Computed values

According to PBEsol, In4GaPAs4 (R3m) has an energy of formation of -0.2 eV/atom.
According to TASK, Al2GaSbAs2 (P1) has a hole mass (harmonic mean over directions) of 0.282 m_e.
According to HISS+SOC, MoRh2 (Cmcm) has a volume of 14 Å³/atom.
According to GW (G0W0 from HSE06), Na2MgCl4 (Cmmm) has a computed smallest direct gap of 8.669 eV.
At the rVV10 level, Ag2ZnSiO4 (Pc) ((001)-plane biaxial strain: -3%) shows a computed band gap of 0.5 eV.
At the PET-OMAD-S (machine-learned potential) level, YAgIn5 (P4/mmm) (remark: without LO-TO splitting) shows a top optical phonon of 166 cm-1.
According to HSE06, CaGeSeO6 (P312) has a lowest optical phonon at the zone centre (negative if imaginary) of 187.8 cm⁻¹.
According to PBEsol, WAl (Fd-3m) has a phonon-limited resistivity at 300 K of 26 μΩ cm.
According to PBEsol, AgCNS (R3m) has a volume of 22 Å³/atom. When AgCNS (C2/c) is measured, the volume is 17.71 Å³/atom (diffraction).
At the PBEsol level, Ba2CaO3 (C2/c) (+1.2% shear strain between [001] and [010]) shows a static permittivity of 24.
At the r2SCAN level, CsAlS2 (C2/c) (+0.8% uniaxial strain along [010]) shows a longest distance from Cs to its first shell of neighbours of 3.784 Å and a mean transverse strain of -0.192 %.
At the MACE-MPA-0 (machine-learned potential) level, Cd3HgZnSTe4 (Cm) shows a transverse speed of sound in a polycrystal of 1.577 km/s and an elastic Debye temperature of 164.0 K.